Calculated properties

According to rigid-ion Morse (force field), zinc tin trioxide (ZnSnO₃) [R3c, no. 161] has a V/N of 11.0 Å³ per atom.
At the DFT-PBE level, MnPt₃O₈ [C2/m, no. 12] (+1.5% biaxial strain in the (001) plane) shows a V/N of 10.8 Å³ per atom.
According to GFN1-xTB (tight binding), In₅GaAlN₇ [R3m, no. 160] (+2.4% biaxial strain in the (0001) plane) has a V/N of 16.4 Å³ per atom.
According to DFT-PBEsol, TiTaNb₂Co₈ [R3m, no. 160] (-3% biaxial strain in the (0001) plane) has a V/N of 11.6 Å³ per atom.
At the PET-OMat-S (machine-learned potential) level, hexagonal close-packed rhenium shows a V/N of 15.0 Å³ per atom. In experiments on it, the volume is 14.71 Å³/atom (diffraction).
According to DFT-PBEsol, sodium lanthanum titanate (NaLaTi₂O₆) [P4/mmm, no. 123] has a V/N of 11.6 Å³ per atom.
According to PET-OMat-S+D3(BJ) (machine-learned potential), antimony(III) selenide (Sb₂Se₃) [C2/m, no. 12] has a V/N of 26.7 Å³ per atom. In the lab, Sb2Se3 (Pnma) shows a volume of 27.09 Å³/atom (diffraction).
At the vdW-DF-cx level, ScBiFe₂O₆ [R3, no. 146] (spins alternating (0001) planes) shows a V/N of 11.5 Å³ per atom.
At the PET-OMat-S+D3(BJ) (machine-learned potential) level, In₂Ga₄AlN₇ [Imm2, no. 44] shows a V/N of 12.4 Å³ per atom.
At the DFT-PBEsol level, ordered Hf₀.₂Zr₀.₄Ti₀.₄N [R3m, no. 160] shows a V/N of 10.7 Å³ per atom.
According to GFN1-xTB (tight binding), Al4NPAs2 [Cm] (-1.5% biaxial strain in the (001) plane) has a V/N of 18.7 Å³ per atom.
According to PET-MAD-S 1.6+D3(BJ) (machine-learned potential), ordered WS₀.₂₅Se₁.₇₅ [Cm, no. 8] (+3% uniaxial strain along [100]) has a V/N of 21.0 Å³ per atom.
According to rigid-ion Morse (force field), ordered SrZr₀.₅Ti₀.₅O₃ [P4/mmm, no. 123] has a V/N of 13.3 Å³ per atom.
According to DFT-r2SCAN, NaFe₄Sb₁₂ [Im3̄, no. 204] has a V/N of 22.8 Å³ per atom.
According to DFT-PBEsol, Hf₃NbN₄ [Pm3̄m, no. 221] has a V/N of 11.2 Å³ per atom.
According to PET-MAD-S 1.6 (machine-learned potential), ordered Zr₀.₂₅Hf₀.₇₅C [R3̄m, no. 166] has a V/N of 12.7 Å³ per atom.